At the GGA-PBEsol level, InB2NSb2 (P3m1) shows a lowest q = 0 optical phonon frequency ν_opt (minus sign if imaginary) of 62.27 cm⁻¹.
At the rVV10 level, Hg1 S3 Sn2 (#139) shows a lowest q = 0 optical phonon frequency ν_opt (minus sign if imaginary) of 32.29 cm⁻¹.
According to AM05, SbF3 (P63/mmc) has a computed direct gap Eg,dir of 4.211 eV.
At the PET-MAD-S 1.6 (machine-learned potential) level, Ag1 Al1 Se2 (#140) shows an atomic volume of 21.8 Å³ per atom. As measured, Ag1 Al1 Se2 (I-42d) has a volume of 23.83 Å³/atom (diffraction).
At the r²SCAN level, Ag2GeS3 (Cmc21) (-2.4% uniaxial strain along [010]) shows a strain energy of 1.751 meV/atom and a σ_uniaxial (tensile > 0) of -1.012 GPa.
According to r²SCAN, Bi4 Mg1 Pd3 Sr2 (#115) has a computed energy gap of 0.00 eV.
According to GGA-PBEsol, AgInTe2 (I-42d) has a second-order elastic constant C44 of 20.06 GPa, an isotropic Poisson ratio (VRH) of 0.354, a longitudinal sound speed in the polycrystalline material of 3.253 km s⁻¹, a polycrystalline transverse sound velocity of 1.547 km s⁻¹ and a θD from the mean sound velocity of 161.6 K. Measurements on it find a longitudinal speed of sound of 3.12 km/s (at room temperature, by ultrasonic pulse-echo, on a polycrystal), a transverse speed of sound of 1.5 km/s (at room temperature, by ultrasonic pulse-echo, on a polycrystal) and a Debye temperature of 155.9 K (extrapolated to 0 K).
According to GAM, RuPt2AgRh4 (R-3m) has an electronic density of states near the Fermi level (within about 0.2 eV) of 1.256 states/eV per atom, a spin polarization around the Fermi energy of -17.87 % and a largest atomic spin magnetic moment of 1.822 Bohr magnetons.